PBE+D3 predicts that In$_{2}$GaP$_{2}$As (Imm2) (biaxially strained by +1.5% in the (001) plane) has a computed E$_{g}$ of 0.17 eV.
optB88-vdW gives beta-MoSi2 (P6222) (remark: doubtful: the gap is so narrow that the bands may be crossed or inverted) a computed E$_{g}$ of 0.06 eV.
DFT-LDA gives LiBSiO4 (I-4) a computed E$_{g}$ of 6.53 eV.
PBE0@PBE gives a sheet of GeSb$_{2}$Te$_{4}$ a computed E$_{g}$ of 1.18 eV.
HSE predicts that HfZrSn2S4Se4 (P3m1) has a computed E$_{g}$ of 1.20 eV.
GGA-PBEsol gives IrCo2 (P-3m1) (at 20 GPa) (remark: not the ground state) a computed E$_{g}$ of 0.00 eV.
GGA-PBE predicts that β′-AgZn (Pm-3m) (-1% biaxial strain in the (001) plane) has a computed E$_{g}$ of 0.00 eV. Experiment gives unstrained AgZn (phase not stated) a band gap of 0 eV (metallic, no gap).
WC gives ZrTiO4 (I-4m2) (-1% biaxial strain in the (001) plane) a computed E$_{g}$ of 2.27 eV. Experiment gives unstrained ZrTiO4 (alloy, Pbcn) a band gap of 3.65 eV (diffuse reflectance at room temperature).
PBE0 gives KNaFeF$_{4}$ (I4mm) (under 12 GPa) a computed E$_{g}$ of 4.45 eV.
GGA-PBE predicts that K3NbO8 (I-42m) has a computed E$_{g}$ of 2.82 eV.
r²SCAN gives SrAgBi (P6$_{3}$/mmc) (under +3.38% shear between [11$\bar{2}$0] and [0001]) a computed E$_{g}$ of 0.00 eV.
HSE06@PBE gives Ba3BPO7 (P63mc) a computed E$_{g}$ of 5.11 eV.
HSE06@PBE gives K4CdP2 (R-3m) (+3% uniaxial strain along [0001], other dimensions held) a computed E$_{g}$ of 1.55 eV.
GGA-PBE gives HfTaSi (Pnma) (in the HfMoSi lattice) a computed E$_{g}$ of 0.00 eV.
HSE06@PBE gives wurtzite BeO (biaxially strained by +1% in the (0001) plane) a computed E$_{g}$ of 9.28 eV. As measured, unstrained BeO (wurtzite, P63mc) has a band gap of 10.6 eV.
GGA-PBEsol predicts that IrSi$_{2}$ (Fm$\bar{3}$m) (+2.4% strain along [001], no Poisson relaxation) has a computed E$_{g}$ of 0.00 eV.